DFT results

DFT-HSE06 predicts that BeO (P42/mnm, No. 136) (uniaxial strain ε = +0.5% along [001]) has a theoretical E_gap of 9.06 eV. Experimentally, unstrained BeO (wurtzite, P63mc) has a band gap of 10.5 eV (approximate value).
DFT-r2SCAN gives ordered Al0.25In0.75P0.25As0.25Sb0.5 (Cm, No. 8) a density of states N(E) averaged over approximately EF ± 0.4 eV of 0.048 states/eV per atom, a maximum zone-centre vibrational frequency of the computational cell of 329.9 cm⁻¹ and a ΔH_mix relative to In4PAsSb2 (Cm) and Al4PAsSb2 (Cm) of 27.28 meV/atom.
DFT-r2SCAN gives La2CdSi (Fm-3m) a density of states N(E) averaged over approximately EF ± 0.2 eV of 0.647 states/eV per atom, a ⟨vF⟩ of 3.812 10⁵ m/s, an intraband plasma frequency ωp (isotropic average) of 3.664 eV and a mean ρ0 × λ over crystal directions of 20.43 10⁻¹⁶ Ω m².
DFT-HSE06 predicts that PtRuTiHfSb2 (Cc, No. 9) (ε = +2.4% along [010], all other strain components zero) has a theoretical E_gap of 1.45 eV.
DFT-HSE06 gives ZnRb2F6 (Fm-3m, No. 225) (remark: doubtful: the run may have ended in a false, metastable or unconverged electronic or spin state; without LO-TO splitting) a maximum zone-center phonon frequency (no LO-TO splitting) of 485 cm⁻¹.
DFT-HSE06 predicts that CuMnAu4 (P2/m, No. 10) has a cell volume per atom of 16.5 A^3/atom.
DD-RSH-CAM predicts that Al2CaS4 (Cccm, No. 66) has a theoretical E_gap of 5.66 eV. Experimentally, Al2CaS4 (Fddd) has a band gap of 4.63 eV (single crystal, 300 K, optical energy gap).
DFT (LDA) predicts that CuNiLaSi2 (I-4m2, No. 119) has a cell volume per atom of 15.9 A^3/atom.
DFT-PBEsol gives GaZn2Ca3 (P4/mmm, No. 123) a formation energy of -0.30 eV per atom.
MACE-MPA-0 (machine-learned potential) gives WNiO4 (P-1, No. 2) (remark: not the ground state) a cell volume per atom of 11.3 A^3/atom. Experimentally, WNiO4 (P2/c) has a volume of 10.65 Å³/atom (diffraction).
DFT-HSE06 gives AuNiMg2 (Fm-3m, No. 225) a K0 of 91 GPa.
SOGGA gives Ag4CaP2 (Cmmm, No. 65) (under 5 GPa pressure) a cell volume per atom of 16.7 A^3/atom.
DFT (LDA) predicts that TiCo2In (Fm-3m) (on the lattice of HfCo2In) has a magnetic moment of 0.24 μ_B/atom.
mTASK predicts that HgSiN2 (I-42d, No. 122) (at the lattice parameters of CdSiN2) has a theoretical smallest direct gap of 2.083 eV.
PET-MAD-S 1.6 (machine-learned potential) predicts that ordered CaHf0.5Zr0.5Sb0.5P1.5 (Pm, No. 6) ((001)-plane biaxial strain: +1%, cell clamped out of plane) has a strain energy per atom of 2.504 meV/atom and an average in-plane stress (σxx + σyy)/2 (tensile > 0) of 1.731 GPa.
MACE-MPA-0 (machine-learned potential) predicts that LiZnPO4 (I-4) has a formation energy of -2.29 eV per atom.